[HSE] NaCl-type BaSe: computed energy gap = 2.8 eV; vs experiment: band gap = 3.7 eV
[GGA-PBEsol] Sc2Mo2AlC2Cl (P63/mmc): computed energy gap = 0.0 eV
[DD-r2SCANH with spin-orbit coupling] ZnBe4Se5 (P21): computed energy gap = 4.3 eV
[HSE] Li3In17N18 (Cm): computed energy gap = 0.8 eV
[G0W0 with spin-orbit coupling] SrPbS2 (P4/mmm): computed energy gap = 0.9 eV
[r2SCAN+rVV10] Sc3TiRh4SbTe3 (P-43m): computed energy gap = 0.9 eV
[HSE] cristobalite-type GeO2 (P4_12_12): computed energy gap = 5.5 eV; vs experiment: GeO2 (rutile, P42/mnm): optical gap = 5.35 eV (direct-allowed transition)
[G0W0 with spin-orbit coupling] Ga6SnO10F2 (C2/m): computed energy gap = 4.6 eV
[r2SCANh] NaCa5Cu6P5Te (Cm): computed energy gap = 0.7 eV
[HSE] Li15CrO8 (Cm): computed energy gap = 2.9 eV
[GW (G₀W₀@r2SCAN)] YTa3O9 (Pmc21), start: r²SCAN: computed energy gap = 5.0 eV
[r²SCAN] Nb36O37 (Cmmm): computed energy gap = 0.0 eV
[HSE] PbO (P42/mcm): computed energy gap = 1.1 eV; vs experiment: PbO (litharge (α, tetragonal), P4/nmm): band gap = 1.9 eV
[DD-r2SCANH with spin-orbit coupling] BaLuCdPSe2 (Cmcm): computed energy gap = 1.7 eV
[HSE] CrNb4V2SiO20 (Pm): computed energy gap = 2.8 eV
[HSE] SrSiN2 (P2_1/c): computed energy gap = 4.1 eV; vs experiment: optical gap = 4.2 eV (roughly, at an unstated temperature)
[HSE] Ge2Ta2O7 (Cmc2_1): computed energy gap = 2.9 eV
[HSE] HfZrI8 (C2): computed energy gap = 2.7 eV
[HSE] Ag3Nb4S8 (P6_3mc): computed energy gap = 0.0 eV
[r2SCAN+U] Ca2AlV2O9 (P2_1/m): computed energy gap = 1.1 eV
[HSEsol] MgSi4C4O (R3m): computed energy gap = 3.0 eV
[G0W0 with spin-orbit coupling] Mg16PdTi15O48 (R3): computed energy gap = 3.8 eV
[DD-r2SCANH with spin-orbit coupling] Cs3CuU4V4O24 (P1): computed energy gap = 2.9 eV
[r²SCAN] Mg2FeIr2 (I4/mmm): computed energy gap = 0.0 eV
[HSE] Tl2TiO5 (Pnma): computed energy gap = 1.4 eV
[r²SCAN] CaMg2B30C6N24 (P-3): computed energy gap = 0.9 eV
[r²SCAN] Cs3Cu2Cl5 (Pnma): computed energy gap = 2.8 eV
[HSE06+D3] ZnI2 (Ibam): computed energy gap = 3.5 eV; vs experiment: ZnI2 (I41/acd): band gap = 4.75 eV
[G0W0 with spin-orbit coupling] Ca3MgTe2Se2 (Pmm2): computed energy gap = 3.0 eV
[r²SCAN] Zr2Co3Ir (R-3m): computed energy gap = 0.0 eV
[HSE] Mg2VO3 (Immm): computed energy gap = 3.3 eV
[HSE] Li2Cr2O7 (P-1): computed energy gap = 3.8 eV